We ran PBE on TaNbAsP (space group #156) and found that its volume is 17 Å3/atom.

When KLiIBr (space group #8) is calculated with PET-MAD-S 1.6 (machine-learned potential), the volume is 31 Å3/atom.

We ran PBEsol on PbHfSi3O9 (space group #188) and found that its volume is 14 Å3/atom.

We ran r²SCAN on Ti6BSi2 (space group P-62m) and found that its volume is 15 Å3/atom. Experimentally, it has a volume of 14.86 Å³/atom (diffraction).

When Rb2CdICl3 (space group Immm) is calculated with PBEsol, the volume is 35 Å3/atom.

We ran MEAM (force field) on Fe4Co (space group I4/m) and found that its volume is 12 Å3/atom.

When GaInN2 (space group R-3m) is calculated with PET-OMAD-S+D3(BJ) (machine-learned potential), the volume is 11 Å3/atom.

We ran PBE+D3(BJ) on WMo3Te7S (space group Pm) and found that its volume is 24 Å3/atom.

When MgZnSnGeO6 (space group #146) is calculated with PBEsol, the volume is 11 Å3/atom.

When AlIn3P2As2 (space group Fmm2) is calculated with PET-OMAD-S+D3(BJ) (machine-learned potential), the volume is 25 Å3/atom.

When TaMo2SnS8 (space group P-6m2) is calculated with LDA, the volume is 18 Å3/atom.

When HfZr3Sn4S16 (space group #10) is calculated with r²SCAN, the volume is 24 Å3/atom.